DFT results

With r²SCAN, we obtain for orthorhombic Sc<sub>2</sub>Zn<sub>2</sub>Al in Cmmm a formation energy per atom of -0.43 eV/atom.
Calculations on spinel sodium molybdate with r2SCAN+rVV10, averaged at 300 K yield an avg. m<sub>h</sub>* of 7.88 m0.
With r²SCAN, we obtain for a 8H-silicon carbide(11-21) slab (remark: may be polar) a specific surface energy of 3.39 J/m^2. Experimentally, SiC (hexagonal, P63mc) has a mean surface energy of 3 J/m².
Calculations on triclinic Ba<sub>17</sub>HgCr<sub>12</sub>S<sub>36</sub> in P1 with HSE06 (remark: the magnetic order is undecided) yield a highest magnetic moment on any atom of 2.90 μ_B and a μ_0M_s of 0.00 T.
Calculations on triclinic Cu<sub>2</sub>ZnGeTeSe<sub>3</sub> in P1 with r2SCAN+rVV10 yield a net spin moment of 0.00 μB/atom.
With r²SCAN, we obtain for orthorhombic Sb<sub>3</sub>AsS<sub>6</sub> in Pmc2<sub>1</sub> a clamped-ion permittivity ε<sub>∞</sub> computed with the r2SCAN functional of 11.48.
With the study of adsorption in the RPA (on RPBE's orbitals and r2SCAN's structures), we obtain for the (110) surface of ZnBeO2 in I-42d (sites: 1) an adsorption energy ΔE<sub>ads</sub> of H at the random-phase approximation (RPA) level of 1.13 eV.
Calculations on monoclinic Mg<sub>16</sub>Hf<sub>7</sub>ZrO<sub>32</sub> in C2/m with r²SCAN yield a net spin moment of 0.00 μB/atom.
With the study of adsorption in HSE06 (starting from r2SCAN's structures), we obtain for a chalcopyrite BeSnP<sub>2</sub>(1 1 0) slab a HSE06 adsorption energy of H of -0.71 eV.
Calculations on orthorhombic ZrSb in Cmcm with r²SCAN yield a volume of 23.8 A^3/atom.
Calculations on a dilute Mn solute in rhombohedral Zr<sub>5</sub>C<sub>4</sub> in R-3m with r²SCAN yield a solution energy of Mn of 0.75 eV, an enthalpy of solution of Mn at saturation of 0.89 eV and a Mn solute misfit volume ΔV of -4.5 Å^3.
With HSE06 with spin-orbit coupling, we obtain for BiAlTeCl4 in I-4 a calculated band gap of 1.40 eV.
Calculations on the (101) surface of Hf2Al in I4/mcm with PBEsol yield an E<sub>vac</sub> − E<sub>F</sub> of 3.85 eV.
With r²SCAN, we obtain for an orthorhombic Ce<sub>3</sub>Ag<sub>4</sub>Sn<sub>4</sub>(1 2 1) slab in Immm an adsorption energy E<sub>ads</sub> of H at the r2SCAN level of -0.17 eV, an adsorption energy E<sub>ads</sub> of Cl at the r2SCAN level of -2.16 eV and an E<sub>ads</sub>(H) − E<sub>ads</sub>(Cl) (r2SCAN) of 1.98 eV.
Calculations on orthorhombic NbMo in Cmmm with r²SCAN yield a modulus of rigidity of 71 GPa and a Young's modulus E of 192 GPa.
With r²SCAN, we obtain for stannite-type copper zinc silicon sulfide a theoretical density of 4.05 g cm⁻³, an energy relative to competing phases of -13 meV per atom and a cohesive energy of 3.88 eV/atom. Experiment gives Cu2ZnSiS4 (orthorhombic wurtz-stannite, Pmn21) a density of 3.94 g/cm³ (observed).
Calculations on tetragonal MnTa<sub>2</sub>O<sub>6</sub> (manganese tantalate) in P4<sub>2</sub>/mnm with r²SCAN yield an incompressibility of 194 GPa.
With r²SCAN, we obtain for trigonal LuGa<sub>32</sub>Al<sub>15</sub>O<sub>72</sub> in P3 a net spin moment of 0.00 μB/atom.
With r²SCAN, we obtain for a cubic ordered Cd<sub>0.75</sub>Zn<sub>0.25</sub>Se(3 1 0) slab in P-43m (remark: perhaps lowered by a distortion) a specific surface energy of 0.50 J/m^2.
Calculations on tetragonal Ni<sub>5</sub>SbTe<sub>2</sub> in I4/mmm with PBEsol yield a surface energy of the most stable facet and termination of 0.14 J/m^2 and an electron work function for the energetically most favorable surface orientation and termination of 4.20 eV.
Calculations on AlB2-type MgB2 in P6/mmm with r²SCAN yield a volume of 9.6 A^3/atom. Measurements on it find a volume of 9.68 Å³/atom (diffraction).
With r²SCAN, we obtain for orthorhombic PmIrSi<sub>2</sub> in Cmcm a formation energy per atom of -1.02 eV/atom.
With r²SCAN, we obtain for rhombohedral Y<sub>4</sub>HfN<sub>5</sub> in R-3m a volume of 13.9 A^3/atom.
With r²SCAN, we obtain for trigonal Ni<sub>2</sub>V<sub>4</sub>O<sub>9</sub> in P-3c1 a weighted surface energy γ̄ (Wulff shape) of 1.19 J/m^2, a fraction of the Wulff shape covered by the predominant {hkl} family of 25 %, a Wulff shape flatness of 1.3, an elongation of the Wulff polyhedron of 1, a sphericity of the Wulff shape of 0.95 and an E<sub>f</sub> of a 5 nm nanoparticle of -2.174 eV/atom.